First-principles data

With HSE06, we obtain for Na5HF4 in C2/m (+1% biaxial strain in the (010) plane) a theoretical E_gap of 5.5 eV.

Calculations on Sc4Te3Se in Pm-3m (Imma order with 50% unlike pairs) with r2SCAN (remark: doubtful: two programs disagree under PBEsol) yield an energy relative to the ordered Cmmm structure of 50.06 meV/atom.

Calculations on LuGe3 (lutetium germanide) in Cmcm, #63 (on the lattice of TiGe3) with r2SCAN yield a density of electronic states g(E) within roughly 0.2 eV on either side of the Fermi level of 0.275 states/eV per atom, a Hill-averaged shear modulus G_H of 85.71 GPa, a Young's modulus (Voigt–Reuss–Hill average) of 216.5 GPa, a Voigt-Reuss-Hill Poisson ratio ν_VRH of 0.263, a longitudinal sound velocity v_l (polycrystalline) of 5.234 km/s and a S-wave velocity of the polycrystalline material of 2.968 km/s.

Calculations on C14H8Fe2N6O4S4 in P-1 with SCAN yield a net magnetization of 0.1 μ_B/atom.

Calculations on As4Te3 in R-3m with PBEsol yield an average volume per atom of 25 Å3/atom.

With r2SCAN, we obtain for Ta8Co2AlGa in P422 (-3% biaxial strain in the (001) plane) an a-axis lattice constant of 6.051 angstrom, a c lattice constant of 5.106 angstrom, a volumetric mass density of 14.76 g/cc, an average nearest-neighbor distance of 2.536 angstrom, a min. Ga–1NN distance of 2.553 angstrom and a longest Ga–neighbour distance in the first coordination sphere of 2.694 angstrom.

With SevenNet-0 (machine-learned potential), we obtain for MgIrF6 (magnesium iridium fluoride) in R-3, #148 (remark: without LO-TO splitting) a highest optical phonon frequency at Γ of 613 cm^-1.

Calculations on Lu2Pt2O7 (lutetium platinum oxide) in Fd-3m, #227 (-1.2% biaxial strain in the (111) plane) with mBJ yield a directionally averaged hole effective mass (harmonic mean) of 1.785 m_e.

Calculations on CdSiN2 in R-3m, #166 (on the lattice of CdCN2) with PBEsol yield an elastic constant C44 of -60.56 GPa.

Calculations on HfScNO2 in I2_12_12_1, #24 (+2% biaxial strain in the (001) plane, other dimensions held) with mBEEF yield a directionally averaged hole effective mass (harmonic mean) of 0.981 m_e.

Calculations on Zr2PdSi2 (zirconium palladium silicide) in Immm, #71 (at 4.5 GPa) with v2-sregTM yield a density of electronic states g(E) within roughly 0.2 eV on either side of the Fermi level of 0.598 states/eV per atom.

Calculations on Re2GaC (rhenium gallium carbide) in P6_3/mmc, #194 with HSE06 yield a density of electronic states g(E) within roughly 0.2 eV on either side of the Fermi level of 0.523 states/eV per atom.

With r2SCAN, we obtain for Hf3PdNi2 in P4/mmm (remark: doubtful) an average volume per atom of 17 Å3/atom.

With HSE06, we obtain for HfW2N (hafnium tungsten nitride) in P4/nmm, #129 a density of electronic states g(E) within roughly 0.2 eV on either side of the Fermi level of 0.380 states/eV per atom.

With LDA+U, we obtain for CuNCO in Cm, #8 a conduction-band effective mass of 1.56 m_e.

Calculations on Ti3V3MoCo intermetallic in R-3, #148 with PBEsol yield a compression modulus of 175 GPa.

With PET-OMat-S (machine-learned potential), we obtain for HgMn2MgSTe3 in Pm, #6 (remark: not the ground state) a Hill-averaged shear modulus G_H of 12.23 GPa, a Young's modulus (Voigt–Reuss–Hill average) of 33.02 GPa, a Voigt-Reuss-Hill Poisson ratio ν_VRH of 0.350, a longitudinal sound velocity v_l (polycrystalline) of 3.252 km/s, a S-wave velocity of the polycrystalline material of 1.562 km/s and a Debye temperature from elastic wave velocities of 166.4 K.

With HSE06, we obtain for TlVF8 (thallium vanadium fluoride) in Amm2, #38 a conduction-band effective mass of 0.55 m_e.

With PET-MAD-S 1.6 (machine-learned potential), we obtain for HfTiZn4Al6 intermetallic in I-42m, #121 a formation energy of -0.1 eV/atom.

Calculations on nevskite (BiSe) in P-3m1 with r²SCAN+D3(BJ) yield an a-axis lattice constant of 4.214 angstrom, a c lattice constant of 23.39 angstrom, a volumetric mass density of 7.976 g/cc, an average nearest-neighbor distance of 2.923 angstrom, a min. Se–1NN distance of 2.858 angstrom and a longest Se–neighbour distance in the first coordination sphere of 3.096 angstrom. Measurements on BiSe (P-3m1) find a = 4.15, c = 22.84 Å (X-ray diffraction) and a density of 8.4 g/cm³ (hexagonal).

Calculations on AlAsO4 (aluminum orthoarsenate) in Cmcm, #63 (on the lattice of AlNbO4) with HSE06 yield an average nearest-neighbor distance of 1.738 angstrom and a ⟨d⟩ from the As site to its 4 NNs of 1.724 angstrom.

With PBEsol, we obtain for NaPbMnH6 (sodium lead manganese hydride) in F-43m, #216 a net magnetization of 0.2 μ_B/atom.

Calculations on Mg2Sn5Se3Te4 in Imm2, #44 with PBEsol yield a formation energy of -0.5 eV/atom.

Calculations on AgBaCoH6 (silver barium cobalt hydride) in F-43m, #216 with HSE06 yield an average volume per atom of 11 Å3/atom.